Computed values

## Al4PAs3 (Pmm2)
PBEsol+D3(BJ) results
mean atomic volume: 21.7 Å³ per atom

## Nb3VC4 (Pm-3m, no. 221)
SevenNet-0 (machine-learned potential) results
mean atomic volume: 11.0 Å³ per atom

## MgO (Fm-3m)
PBE+D3(BJ) results
mean atomic volume: 9.3 Å³ per atom
experiment: volume = 9.31 Å³/atom (296 K, diffraction)

## Ga2Al2SnO8 (C2/m, no. 12), ε_biax = +1% in the (001) plane
PBEsol results
mean atomic volume: 11.2 Å³ per atom

## CSi2 (P-3m1), +0.75% uniaxial strain along [11-20]
Tersoff (force field) results
mean atomic volume: 12.8 Å³ per atom

## SnSi3C4 (P3m1, no. 156), ε_biax = +0.75% in the (0001) plane
GFN1-xTB (tight binding) results
mean atomic volume: 11.9 Å³ per atom

## Sb3Al4P4As3 (R3m, no. 160)
r²SCAN+D3(BJ) results
mean atomic volume: 23.7 Å³ per atom

## CuF2 (P42/mnm)
PET-OMat-S (machine-learned potential) results
mean atomic volume: 11.6 Å³ per atom
experiment: CuF2 (P21/c): volume = 11.57 Å³/atom (diffraction)

## CdAg3 (I4/mmm, no. 139)
LDA results
mean atomic volume: 16.7 Å³ per atom

## Pb4S2SeTe (Pmmm, no. 47)
LDA results
mean atomic volume: 27.2 Å³ per atom

## CoFeNi2 (Pmmm, no. 47)
MEAM (force field) results
remark: not the ground state
mean atomic volume: 11.3 Å³ per atom

## TaVN2 (P-6m2, no. 187), pressurized to 6 GPa
SCAN results
mean atomic volume: 9.5 Å³ per atom